Crystal; Space group; Case; Method; Remark; Result; observed
As5Ga2In5P2; Cm; substitutional Pb impurity at the In site (site 1 of 5), 1 in 20; HSE06; -; calculated E_LUMO − E_HOMO 0.000 eV; -
Ta2TiNi3Al18; C2; -; r2SCAN; -; formation enthalpy -0.28 eV/atom; -
InGa5AlAs7; R3m; neutral F interstitial, 42-atom cell, from the pure elements; r²SCAN+D3(BJ)-ATM; -; formation energy -2.83 eV; -
Ge2Rh5Si (100) surface; Pbam; 8.1 Å film; rev-vdW-DF2; doubtful: it includes the strain energy of another functional's geometry; surface energy per unit area 1.84 J/m2; -
CoIn5 (100) surface; I4/mcm; 10.4 Å film; WC; -; density of states within about 0.4 eV of the Fermi energy 0.641 states/eV per atom; -
La8PSn5; I-4; -; r²SCAN+SOC; -; density of states within about 0.4 eV of the Fermi energy 0.661 states/eV per atom; -
Ag5Au7; C2/m; -; PBEsol; -; density of states within about 0.4 eV of the Fermi energy 0.260 states/eV per atom; -
NbS2Se2Sn; P-1; -; LDA; -; density of states within about 0.4 eV of the Fermi energy 0.390 states/eV per atom; -
Mo3Ti (010) surface; Cmmm; 9.0 Å film; WC; doubtful; density of states within about 0.2 eV of the Fermi energy 1.147 states/eV per atom; -
Cu2O3Sr; Cmmm; substitutional Ag impurity at the Cu site, 1 in 12; PBEsol; -; substitution energy E_sub 1.27 eV; -
Au4In2Sb; R-3m; -; N12; -; calculated band gap E_g 0.00 eV; -
Cu8Si (100) surface; I4/mmm; 7.5 Å film; PBEsol; -; WF 4.55 eV; -
ordered Mg0.8Zn0.2Rh; P4/mmm; -; r2SCAN; -; density of states within about 0.2 eV of the Fermi energy 0.534 states/eV per atom; -
Ge2Ir; C2/m; neutral Ge vacancy (site 2 of 3), 36-atom cell, Ge-rich; PBEsol; -; formation energy 2.09 eV; -
ScAu5; -; (010) film, about 8 Å thick, with Ni for the outermost Au; r2SCAN; doubtful; WF 3.87 eV; -
NiSi2Y2; -; (001) thin film, about 9 Å thick (on the ordered crystal's own axes), with La for the outermost Y; PBEsol; -; WF 2.36 eV; -
C2Hf3MoSi2; P3m1; neutral C vacancy (next to 6 Hf), 32-atom cell, from the pure elements; HSE06; doubtful: it includes the strain energy of another functional's geometry; formation energy 3.30 eV; -
stannite Cu2HgGeS4; I-42m; Ni substituting for Hg, 1 in 4; r²SCAN+rVV10; -; substitution energy E_sub -0.16 eV; -
C2CuRb; P4_2/mmc; -; vdW-DF2; -; "calculated largest eigenvalue gap in the neighborhood of the Fermi level 1.952 eV; calculated E_LUMO − E_HOMO 1.952 eV"; -
NiSi2Sr (11-20) surface; R3m; 9.7 Å film; optB86b-vdW; -; WF 3.46 eV; -
O6PbSn2Sr; I-42m; -; r2SCAN; -; volume 13.4 A^3/atom; -
BeHg3S4; P-43m; -; HSE12s; -; calculated band gap E_g 1.51 eV; -
CoCu3Sn6; P2_1/c; -; LDA; -; density of states within about 0.4 eV of the Fermi energy 0.478 states/eV per atom; -
Al4CoGe2Y2; I4/mmm; -; r2SCAN; -; volume 18.2 A^3/atom; -
TiVFeCo; F-43m; neutral Fe vacancy, 32-atom cell, from the pure elements; PET-OMat-S (machine-learned potential); -; formation energy 1.29 eV; -
AsCoO4; Imma; -; PBEsol; -; CBM effective mass 1.07 m₀; -
FeS2Tl (100) surface; C2/m; 10.1 Å film; HSE06; "not the ground state; doubtful: it includes the strain energy of another functional's geometry"; surface energy per unit area 0.08 J/m2; -
K2NaInSb2; Cmce; -; DD-RSH-CAM; -; "calculated largest eigenvalue gap in the neighborhood of the Fermi level 1.310 eV; calculated E_LUMO − E_HOMO 1.310 eV"; -
ZrSiO4; I41/amd; Be substituting for Si, 25% Be; r2SCAN; -; "calculated largest eigenvalue gap in the neighborhood of the Fermi level 4.564 eV; calculated E_LUMO − E_HOMO 0.000 eV"; undoped ZrSiO4 (I41/amd): band gap 7.1 eV (estimate from synchrotron-excited luminescence spectra)
Ca2Ni3RhSb4; P-4m2; neutral Sb on the Ca site, 30-atom cell; HSE06; -; density of states within about 0.4 eV of the Fermi energy 0.403 states/eV per atom; -
Bi2Pd5; P-1; -; r2SCAN; -; density of states within about 0.4 eV of the Fermi energy 0.464 states/eV per atom; -
Ga4Y3Zn2; C2/m; substitutional Hf impurity at the Y site (site 2 of 2), 1 in 9; HSE06; -; density of states within about 0.4 eV of the Fermi energy 0.373 states/eV per atom; -